{"formula": "monoclinic La₂O₆RhY", "sg": "P2₁/c", "xc": "DFT-r2SCAN", "mass density [g/cm3]": 6.82, "formation energy ΔEcp relative to the most competing phases [meV/atom]": 32, "cohesive energy per atom [eV atom⁻¹]": 6.50}
{"formula": "cubic CaCu₃O₁₂Os₄", "sg": "Im-3", "xc": "r2SCAN+U", "total magnetic moment per atom [μB per atom]": 0.00}
{"formula": "Li3CuBeS3", "sg": "Cm", "xc": "AFQMC on cohesion (with the RPA's size correction)", "AFQMC atomization energy per atom [eV atom⁻¹]": 3.81, "fraction of the cohesive energy due to electron correlation [%]": 34}
{"formula": "RbNaCoMnSe3", "sg": "P212121", "xc": "DFT-r2SCAN", "average volume per atom [Å³ per atom]": 26.1}
{"formula": "Cu3GaO6", "sg": "P-3m1", "xc": "DFT-r2SCAN", "average volume per atom [Å³ per atom]": 10.2}
{"formula": "orthorhombic Ca₃CuN₃Ni₂", "sg": "Cccm", "xc": "DFT-r2SCAN", "computed direct band gap [eV]": 0.38}
{"formula": "cubic Ca₃Ge₄Ru₄", "sg": "I-43m", "xc": "DFT-r2SCAN", "average volume per atom [Å³ per atom]": 19.6}
{"formula": "orthorhombic IrMnNiScY", "sg": "Pbcm", "xc": "DFT-r2SCAN", "average volume per atom [Å³ per atom]": 18.4}
{"formula": "orthorhombic CoGa₂Pr", "sg": "Cmmm", "xc": "DFT-r2SCAN", "average volume per atom [Å³ per atom]": 19.4}
{"formula": "tetragonal Al₂FeNi", "sg": "P4/mmm", "xc": "DFT-r2SCAN", "average volume per atom [Å³ per atom]": 11.9}
{"formula": "Na2YbMgS3", "sg": "Pnma", "case": "(102) surface", "xc": "DFT-r2SCAN", "remark": "perhaps lowered by a distortion", "surface energy [J m-2]": 0.71}
{"formula": "hexagonal Mn₃Ti₂Zr₃", "sg": "P6₃/mcm", "xc": "DFT-r2SCAN", "computed bandgap energy [eV]": 0.00}
{"formula": "orthorhombic FeOsY", "sg": "Cmcm", "xc": "r2SCAN with spin-orbit coupling in second variation", "orbital magnetic moment of the most magnetic atom (r2SCAN) [Bohr magnetons]": 0.102}
{"formula": "rhombohedral AuCoS₂", "sg": "R-3m", "xc": "DFT-r2SCAN", "total magnetic moment per atom [μB per atom]": 0.00}
{"formula": "NbMoO2", "sg": "P21/c", "xc": "DFT-r2SCAN", "formation energy per atom [eV atom⁻¹]": -2.00}
{"formula": "orthorhombic BMgNiO₄", "sg": "Pnma", "xc": "r2SCAN+U", "mass density [g/cm3]": 4.07, "formation energy ΔEcp relative to the most competing phases [meV/atom]": 32}
{"formula": "orthorhombic Cd₂SeTe", "sg": "Pna2₁", "xc": "G0W0 from r2SCAN (with r2SCAN's spin-orbit coupling added)", "computed min. direct gap (G0W0, incl. SOC) [eV]": 1.58, "computed G0W0+SOC direct–fundamental gap difference [eV]": 0.00}
{"formula": "rhombohedral NiO₂Zn", "sg": "R-3m", "xc": "r2SCAN+U", "site magnetic moment (max.) [Bohr magnetons]": 1.69, "volume magnetization μ0M [T]": 0.00, "FM stabilisation energy against the most favourable competing order [meV per magnetic atom]": -6.5}
{"formula": "triclinic B₃Nb₅", "sg": "P-1", "xc": "DFT-r2SCAN", "mass density [g/cm3]": 7.90, "formation energy ΔEcp relative to the most competing phases [meV/atom]": 35, "cohesive energy per atom [eV atom⁻¹]": 6.97, "DOS(EF) [per eV per atom]": 0.49}
{"formula": "monoclinic O₂V", "sg": "C2/c", "xc": "r2SCAN+U", "energy lowering from the most stable collinear to a spiral spin structure [meV per magnetic atom]": 0.0, "twist rate of the spin spiral [° per nm]": 0, "angle away from parallel or antiparallel alignment for the spiral's nearest rotating spins [degrees]": 0.00, "fractional lowering of the spin-twist energy by competing exchange [%]": 0.00}
{"formula": "orthorhombic Cu₈O₁₁", "sg": "Fdd2", "case": "(310) surface plane", "xc": "DFT-r2SCAN", "surface energy [J m-2]": 1.62}
{"formula": "rhombohedral CoO₆Rh₃", "sg": "R3m", "xc": "r2SCAN+U", "mass density [g/cm3]": 7.01, "formation energy ΔEcp relative to the most competing phases [meV/atom]": 17, "DOS(EF) [per eV per atom]": 0.23}
{"formula": "tetragonal MnNaO₂", "sg": "I-42d", "xc": "r2SCAN+U", "formation energy per atom [eV atom⁻¹]": -1.84}
{"formula": "InThMo2N5", "sg": "P3", "xc": "DFT-r2SCAN", "average volume per atom [Å³ per atom]": 13.6}
{"formula": "rhombohedral GaO₃Sb", "sg": "R-3", "xc": "r2SCAN+rVV10", "average volume per atom [Å³ per atom]": 14.7}
{"formula": "rhombohedral B₂GeMgO₆", "sg": "R-3", "xc": "DFT-r2SCAN", "formation energy per atom [eV atom⁻¹]": -2.48}
{"formula": "chalcopyrite CuFeS₂", "xc": "DFT-r2SCAN", "shear modulus μ [GPa]": 27, "Young's modulus (Y) [GPa]": 73, "lab value": "shear modulus 26.94 GPa (tetragonal chalcopyrite, ceramic, 300 K, derived from ultrasonic sound velocities), Young's modulus 69.9 GPa (tetragonal chalcopyrite, ceramic, 300 K, derived from ultrasonic sound velocities)"}
{"formula": "rhombohedral Ca₃P₂", "sg": "R-3c", "xc": "DFT-HSE06", "computed direct band gap [eV]": 2.19}
{"formula": "triclinic Se₅Ti₂", "sg": "P-1", "xc": "r2SCAN+rVV10", "mass density [g/cm3]": 5.27, "formation energy ΔEcp relative to the most competing phases [meV/atom]": 6, "cohesive energy per atom [eV atom⁻¹]": 4.45}
{"formula": "La2SnO5", "sg": "P-1", "xc": "r2SCAN+rVV10", "mass density [g/cm3]": 6.86, "formation energy ΔEcp relative to the most competing phases [meV/atom]": 47, "cohesive energy per atom [eV atom⁻¹]": 6.37}
{"formula": "tetragonal H₄N₄O₆Si₅", "sg": "I-4", "xc": "DFT-HSE06", "computed direct band gap [eV]": 5.60}
{"formula": "cubic S₃Se₃Tm₄", "sg": "I2₁3", "xc": "DFT-r2SCAN", "remark": "4f moments left out", "total magnetic moment per atom [μB per atom]": 0.00}